Simulation summary

Compound & Space group & Case & Functional & Remark & Result & lab value \\
\hline
lawrencite (FeCl2) & - & - & PBE & - & spin contribution to the Fe magnetic moment 3.49 μB & ordered moment = 4.4 μB (hexagonal, for Fe, neutron diffraction) \\
chalcopyrite AlCuS2 & - & - & BLYP & - & C33 102 GPa; C44 49.0 GPa; C66 47.5 GPa & - \\
monoclinic Nb2Cs3AsSe11 & Cc & - & optB88-vdW & - & formation energy -0.8 eV/atom & - \\
phenakite (Be2SiO4) & - & - & optB88-vdW & - & G (polycrystalline average) 97.1 GPa; isotropic Young's modulus 247 GPa; ν_iso 0.272; C11 314 GPa; C12 135 GPa; C13 86.6 GPa & shear modulus = 98.9 GPa (isotropic average of measured elastic constants), C11 = 341.9 GPa (phenacite, single crystal, 298 K), C12 = 148 GPa, C13 = 136 GPa \\
Ce15B8N25 & R-3c & - & B3LYP & - & calculated band gap 0.8 eV & - \\
SmScO3 & Pnma & - & PBE0 & - & C33 304 GPa; C44 89.5 GPa; C66 110 GPa & - \\
tetragonal Zn3P2S8 & P-4n2 & - & r2SCAN & - & a 7.829 Å; unit-cell parameter c 9.098 Å & a = 7.823, c = 9.053 Å (diffraction) \\
orthorhombic Hg3Cs2S4 & Ibam & r2SCAN+rVV10 optimized structure & HISS & - & calculated direct gap Eg^dir 3.36 eV & band gap = 2.81 eV (direct) \\
cubic NbKO3 & - & - & HSE06+D3 & - & G (polycrystalline average) 135 GPa; isotropic Young's modulus 334 GPa; ν_iso 0.237; C11 466 GPa; C12 85.0 GPa; C13 85.0 GPa & C11 = 255 GPa (cubic perovskite), C12 = 80 GPa (cubic perovskite) \\
cubic In3Gd & Pm-3m & - & vdW-DF-cx & - & volume per atom 24 Å3/atom & - \\
hexagonal Sc5Si3 & P6_3/mcm & - & rVV10 & - & a 7.898 Å; unit-cell parameter c 5.827 Å & a = 7.861, c = 5.812 Å (Mn5Si3 type) \\
monoclinic GaCl3 & C2/m & - & BLYP & it relaxed far from the starting structure & calculated direct gap Eg^dir 4.37 eV & - \\
alpha-Sc & - & - & r2SCANh & - & C33 137 GPa; C44 38.8 GPa; C66 36.4 GPa & C33 = 106.9 GPa (hcp, single crystal, 298 K), C44 = 27.7 GPa (hcp, single crystal, 298 K), C66 = 26.8 GPa (hcp, single crystal, 298 K) \\
perovskite KMgF3 & Pm-3m & - & r2SCAN, Reuss's bound at 300 K & - & K0 72 GPa & bulk modulus = 75.11 GPa (cubic perovskite, 293 K, adiabatic, from single-crystal elastic constants, ultrasonic pulse) \\
sphalerite ZnSe & - & geometry optimized with r2SCAN & AFQMC, under hydrostatic pressure & in a supercell of 8 atoms, carried to the infinite crystal by the RPA & K0 73 GPa & bulk modulus = 62.4 GPa (zincblende) \\
LuCo3 & R-3m & - & B3LYP & - & a 5.150 Å; unit-cell parameter c 23.816 Å & a = 4.955, c = 24.101 Å (PuNi3 type, X-ray diffraction) \\
alpha-BeH2 & - & - & OFR2 & - & G (polycrystalline average) 26.3 GPa; isotropic Young's modulus 59.8 GPa; ν_iso 0.136; C11 53.2 GPa; C12 2.8 GPa; C13 3.3 GPa & - \\
Hg2SO4 & P2/c & - & B3LYP & - & formation energy -0.9 eV/atom & formation enthalpy = -743.1 kJ/mol (monoclinic, 298 K) \\
hcp Tb & P63/mmc & - & r2SCAN & - & C33 83.0 GPa; C44 25.4 GPa; C66 26.8 GPa & C33 = 72.25 GPa (α, hcp, single crystal, 300 K, adiabatic), C44 = 21.8 GPa (single crystal) \\
rutile MnF2 & P4_2/mnm & - & revPBE+D3 & D3 may have made this false & formation energy -2.4 eV/atom & formation enthalpy = -856.2 kJ/mol (powder, 298 K, solid-electrolyte emf against Ni/NiF2) \\
triclinic Ag2KSbS3 & P-1 & - & PBEsol & - & volume per atom 24 Å3/atom & volume = 24.70 Å³/atom (293 K, diffraction) \\
double perovskite FeNaCs2Cl6 & - & - & rVV10 & - & a 10.307 Å & a = 10.278 Å (30 K, neutron powder diffraction) \\
hexagonal Rh3Th7 & P6_3mc & - & HSE06+D3 & - & formation energy -0.7 eV/atom & formation enthalpy = -757.3 kJ/mol (hexagonal, 298 K) \\
UO2 & Fm-3m & - & LDA & - & formation energy -3.5 eV/atom & formation enthalpy = -270 kcal/mol (fluorite) \\
C54 TiSi2 & - & - & OFR2 & - & C33 415 GPa; C44 75.3 GPa; C66 119 GPa & - \\
hexagonal Co3V & P6_3/mmc & - & AM05 & - & spin contribution to the V magnetic moment 0.00 μB; spin contribution to the Co magnetic moment 0.00 μB & - \\
AlB2-type UB2 & - & - & PBE & - & a 3.085 Å; unit-cell parameter c 4.019 Å & a = 3.131, c = 3.987 Å (AlB2 type) \\
Al5Er3O12 garnet & - & - & rVV10 & 4f levels left out & calculated direct gap Eg^dir 4.66 eV & - \\
Y2C electride & R-3m & - & HSE06 & - & a 3.613 Å; unit-cell parameter c 18.340 Å & a = 3.625, c = 17.964 Å (diffraction) \\
rock-salt NiO & - & - & PBE+U & - & C33 326 GPa; C44 86.4 GPa; C66 86.4 GPa & C44 = 105 GPa \\
B2 IrY & - & - & r2SCAN+D3 & - & formation energy -0.9 eV/atom & formation enthalpy = -132 kJ/mol (powder, direct synthesis calorimetry at 1473 K) \\
rhombohedral Sb & - & - & SCAN, Reuss's bound, as under hydrostatic pressure & - & K0 49 GPa & bulk modulus = 36.9 GPa (piston displacement) \\